Calculated properties

At the r2SCAN meta-GGA level, Co3AgCu2 [P3m1, No. 156] shows an average volume per atom of 12.3 Å^3/atom. At the r2SCAN meta-GGA level, V5Ru4Pt [P4/mmm, No. 123] shows a formation enthalpy of -0.32 eV atom⁻¹. According to HSEsol, hcp Al [P63/mmc] (+1.8% shear strain between [0001] and [11-20]) has a calculated electronic band gap of 0.00 eV. When unstrained Al (Fm-3m) is measured, the band gap is 0 eV (a metal, no gap). According to r2SCAN meta-GGA, Ta2Ni3 [P4/nmm, No. 129] (-0.5% (001) biaxial strain) has a relative change in the (001) interplanar spacing of 0.445 %. At the r2SCAN meta-GGA level, Au3Ni4In2 [C2/m, No. 12] (+2% (001) biaxial strain) shows a length of lattice vector a of 8.187 Å, a lattice parameter b of 4.185 Å, a c of 8.064 Å, a crystallographic density D_x of 12.89 g cm⁻³, a mean NN distance of 2.632 Å and a minimum distance from In to its nearest neighbors of 2.596 Å. At the r²SCAN+rVV10 level, MnSe [P-3m1, No. 164] (-1% (0001) biaxial strain) shows an average volume per atom of 24.1 Å^3/atom. In the lab, unstrained MnSe (P63mc) shows a volume of 24.70 Å³/atom (diffraction). According to PET-OMAD-S (machine-learned potential), ordered Ba0.5Sr0.5HgSb [P-3m1, No. 164] has an average volume per atom of 30.8 Å^3/atom. According to DFT (PBEsol), thortveitite-type Mn2As2O7 (spins antiparallel between neighbouring (001) planes) has a net magnetization of 0.00 Bohr magnetons per atom. At the DFT (PBEsol) level, Fe5PtPd3Ni [P4mm] shows a length of lattice vector a of 2.645 Å, a c of 18.26 Å, a crystallographic density D_x of 11.08 g cm⁻³, a mean NN distance of 2.596 Å, a minimum distance from Pd to its nearest neighbors of 2.639 Å and a largest Pd–ligand distance in the first coordination shell of 2.651 Å. At the HSE06+D3 level, SO2 [Aea2, No. 41] (uniaxially strained by -0.8% along [100]) shows a calculated direct band gap of 5.160 eV and a median photon energy hν for optical transitions of 11.67 eV. According to r2SCAN meta-GGA, YInCu2Te4 [P2/m, No. 10] has a mean bond length between the In site and its 6 nearest neighbours of 3.016 Å. According to HSE06 hybrid DFT, Ag2FeCuP2O8 [P-4, No. 81] (remark: doubtful: it relaxed to a cell whose proportions differ from the given one's by over 8%) has a net magnetization of 0.36 Bohr magnetons per atom. At the SCAN+rVV10 level, TlNiAlF6 [P312, No. 149] shows a largest on-site spin moment of 1.761 μ_B. According to PET-OMat-S (machine-learned potential), Fe2CoPt3 [Cmmm, No. 65] has a Voigt–Reuss–Hill shear modulus of 89.08 GPa, a Young's modulus (Voigt–Reuss–Hill average) of 228.2 GPa, a Voigt-Reuss-Hill Poisson ratio ν_VRH of 0.281, a polycrystalline longitudinal sound velocity of 4.393 km s⁻¹, a S-wave velocity of the polycrystalline material of 2.426 km s⁻¹ and an elastic-constant Debye temperature T_D of 335.4 K. According to DFT-LDA, PuRu [Pm-3m, No. 221] (remark: doubtful) has a density of states within about 0.2 eV of the Fermi energy of 2.572 states/eV per atom, a ⟨v_F⟩ of 1.594 10⁵ m/s, a spin polarisation of the electronic states near the Fermi level of 79.67 % and a largest on-site spin moment of 4.410 μ_B. At the PET-OMat-S (machine-learned potential) level, ordered Ge1.5Si1.5C2 [Imm2, No. 44] (+0.75% shear deformation between [010] and [100]) shows a total energy per atom referenced to zero strain of 0.196 meV atom⁻¹ and a shearing stress (τ) of 0.579 GPa.